First-principles data

crystal, symmetry, case, theory, result, lab value
L12 Pd3Sn, Pm-3m, constrained to the Pd3Pb lattice, DFT-LDA, bulk modulus B_0 152 GPa, -
delafossite CuAlO2, R-3m, at 16 GPa, DFT (PBEsol), average volume per atom 9.2 Å³ per atom, CuAlO2 (R-3m) at ambient pressure: volume = 10.04 Å³/atom (diffraction)
AlSb (aluminium antimonide), -, strained +3.6% in shear between [001] and [110], DFT (PBEsol), avg. NN distance r_NN 2.649 Å; min. Sb–1NN distance 2.649 Å; maximum first-shell bond length around antimony 2.683 Å, -
Cu2Al3, P-3m1, ε_biax = +1% in the (0001) plane, DFT (r2SCAN), density of states within about 0.2 eV of the Fermi energy 0.220 states/eV per atom; E_strained − E_unstrained 2.607 meV atom⁻¹; average in-plane stress (σ_xx + σ_yy)/2 (tensile > 0) 2.756 GPa, -
NaTlS2, R-3m, -, DFT-LDA, reciprocal of the direction-averaged inverse hole effective mass 0.703 mₑ, -
ZrNbC2, P-3m1, -, MACE-MPA-0 (machine-learned potential), C44 85.79 GPa; ν_VRH 0.314; polycrystalline P-wave velocity 7.450 km/s; shear sound speed (polycrystalline) 3.877 km/s; Debye temperature Θ_D from the average sound velocity 552.0 K, -
WC-type niobium(III) nitride, P-6m2, under 3 GPa pressure, AM05, calculated band-gap energy 0.00 eV, "NbN (δ, cubic, Fm-3m) at ambient pressure: band gap = 0 eV (a metal, no gap)"
NaAlGe, P4/nmm, -, DFT (r2SCAN), E_form -0.26 eV per atom, -